Calculated properties

Calculations on the rhombohedral VMoMnFeAl(11-20) surface in R3m, no. 160 (4.1-Å-thick slab) with HSE yield a workfunction of 4.64 eV.
Calculations on a neutral missing Ni atom (V_Ni) (site 1 of 4) in rhombohedral Ca3Ni8In in R3m, no. 160 (36-atom simulation cell, with respect to the elemental phases) with DFT-LDA (remark: doubtful: it includes the strain energy of another functional's geometry) yield an energy of formation of 1.43 eV.
With PET-OMAD-S (machine-learned potential), we obtain for cubic HfAgCuIn in F-43m, no. 216 a polycrystalline shear modulus in the Voigt-Reuss-Hill approximation of 32.52 GPa, a VRH Young's modulus of 89.50 GPa, a single-crystal elastic constant C11 of 138.2 GPa, a single-crystal elastic constant C12 of 111.5 GPa, a single-crystal elastic constant C44 of 58.11 GPa and a polycrystalline Poisson's ratio ν (Hill average) of 0.376.
Calculations on Ni-site Re (Re_Ni) in tetragonal NiTa2O6 in P4_2/mnm, no. 136 (1 in every 4 substituted) with rMS-RPBEl yield a cell spin magnetic moment of 7 μ_B and a largest atomic spin magnetic moment of 1.632 μ_B.
Calculations on VRhSb in F-43m with PBEsol+DMFT yield a largest paramagnetic-state d-shell local moment at long times of 1.161 μ_B, a largest instantaneous d-electron local moment of 2.200 μ_B and a mass enhancement m*/m of 2.073.
Calculations on tetragonal BaAu2GaGe in I-4m2, no. 119 with LAK (remark: doubtful: it includes the strain energy of another functional's geometry) yield an E_f of -0.47 eV atom⁻¹.
Calculations on the L12 Fe3Ge(311) surface (5.4-Å-thick slab) with r²SCAN yield a γ_surf of 2.05 J m⁻².
Calculations on a neutral interstitial Ar atom (Ar_i) in monoclinic KCu2TaSe4 in Pm, no. 6 (cell size N_atoms = 32) with HSE yield a calculated widest DOS gap near the Fermi level E_F of 2.617 eV and a calculated E_gap (HOMO-LUMO) of 2.617 eV.
Calculations on the hexagonal CaZnOS(11-20) surface in P6_3mc, no. 186 (3.7-Å-thick slab) with HSEsol yield a calculated direct gap E_g,dir of 4.279 eV. Experiment gives bulk CaZnOS (hexagonal, P63mc) a band gap of 3.7 eV.
Calculations on Se-site Br (Br_Se) in orthorhombic ordered Mg0.25Cd0.75Se0.25Te0.75 in Amm2, no. 38 (1 in every 4 substituted) with r²SCAN yield a calculated widest DOS gap near the Fermi level E_F of 1.173 eV and a calculated E_gap (HOMO-LUMO) of 0.000 eV.
With HISS, we obtain for MgCdSe2 in Cm a calculated widest DOS gap near the Fermi level E_F of 2.841 eV and a calculated E_gap (HOMO-LUMO) of 2.841 eV.
With rVV10, we obtain for a sheet of W3Mo2S5Se5 in Cm (1 layer) an average electron effective mass of 0.46 m₀.
With r²SCAN, we obtain for S-site Bi (Bi_S) (site 2 of 3) in alpha′-Ga2S3 in Cc, no. 9 (1 in every 18 substituted) an a of 11.39 Å, a unit-cell parameter b of 6.560 Å, a unit-cell edge length c of 7.031 Å, an average distance from the dopant site to its 2 nearest neighbors of 2.628 Å and a volumetric strain based on volume per atom of 3.156 %.
With GGA-PBEsol, we obtain for the orthorhombic PtAl3(100) surface in Pnma, no. 62 (10.2-Å-thick slab) a γ_surf of 1.70 J m⁻².
Calculations on tetragonal TaCo3Al2 in P4/mmm, no. 123 with r²SCAN yield an a of 2.785 Å, a unit-cell edge length c of 9.367 Å, a ρ_calc of 9.407 g cm⁻³, a mean NN distance of 2.478 Å and a mean nearest-neighbour (NN) distance of cobalt for a coordination number of 8 of 2.517 Å.
Calculations on the monoclinic Ti6CN3(100) surface in P2_1/m, no. 11 (8.0-Å-thick slab) with HSE yield a workfunction of 3.19 eV.
Calculations on Be-site Fe (Fe_Be) in cubic BeTe in F-43m, no. 216 (1 in every 16 substituted) with r2SCAN+rVV10 (remark: doubtful: the run may have ended in a false, metastable or unconverged electronic or spin state) yield a substitution energy E_sub of 1.63 eV.
Calculations on CoNi3Cu3 in Cm with GGA-PBEsol yield a mean atomic volume of 10.8 Å³/atom.
Calculations on Sr2TiSnO6 in Fm-3m with DFT-LDA yield a polycrystalline shear modulus in the Voigt-Reuss-Hill approximation of 107.2 GPa, a VRH Young's modulus of 269.8 GPa, a polycrystalline Poisson's ratio ν (Hill average) of 0.259, an isotropic aggregate V_P of 7.434 km/s, a polycrystalline transverse sound velocity of 4.243 km/s and a θ_D from elastic constants of 609.6 K.
With BEEF-vdW, we obtain for alpha-RbN3 a calculated widest DOS gap near the Fermi level E_F of 4.205 eV and a calculated E_gap (HOMO-LUMO) of 4.205 eV.
Calculations on rhombohedral Au2AgSn4 in R-3m, no. 166 with GGA-PBEsol yield a calculated bandgap energy of 0.00 eV.
Calculations on Sr5N2Se2 in C2/m with r²SCAN yield a calculated direct gap E_g,dir of 1.189 eV.
With HSEsol, we obtain for rhombohedral TlO3Cl in R3m, no. 160 a calculated direct gap E_g,dir of 5.549 eV.
With r²SCAN, we obtain for the tetragonal Ti2PdCu2(110) surface in P4/nmm, no. 129 (6.7-Å-thick slab) a mean NN distance of 2.544 Å, a slab thickness d between the centres of the outermost atoms of 4.579 Å and a shortest interatomic distance d_min of 2.482 Å.
Calculations on tetragonal Fe2CoPt in I-4m2, no. 119 with r²SCAN yield a lowest q = 0 optical phonon frequency ν_opt (minus sign if imaginary) of 113.7 cm⁻¹.
Calculations on a 2D slab of monoclinic BaSbSe2F in P2_1/c, no. 14 (1 monolayer) with rVV10 yield an electron affinity χ of 4.61 eV.
Calculations on hexagonal La6RhZn2 in P-62m, no. 189 with r²SCAN yield an a of 8.818 Å and a unit-cell edge length c of 3.890 Å.
With GGA-PBEsol, we obtain for trigonal AgInSe2 in P3m1, no. 156 an E_f of -0.29 eV atom⁻¹. Measurements on AgInSe2 (I-42d) find a formation enthalpy of -241.8 kJ/mol, or -0.6265 eV/atom.
With OFR2, we obtain for In2S3 in Fddd a calculated widest DOS gap near the Fermi level E_F of 1.113 eV and a calculated E_gap (HOMO-LUMO) of 1.113 eV. In the lab, In2S3 (beta, tetragonal, I41/amd) shows a band gap of 2.0 eV (single crystal, optical absorption).
With GGA-PBEsol, we obtain for the trigonal BaTiSe3(11-20) surface in P3m1, no. 156 (6.8-Å-thick slab) an electron affinity χ of 3.67 eV.
With TM, we obtain for a neutral missing C atom (V_C) in rhombohedral MgSnC2O6 in R-3, no. 148 (40-atom simulation cell, with respect to the elemental phases) (remark: doubtful: it includes the strain energy of another functional's geometry) an energy of formation of 4.81 eV.
With HSE, we obtain for a neutral Nb self-interstitial (Nb_i) in trigonal TaNbN in P-3m1, no. 164 (24-atom simulation cell, with respect to the elemental phases) (remark: doubtful: it includes the strain energy of another functional's geometry) an energy of formation of 9.16 eV.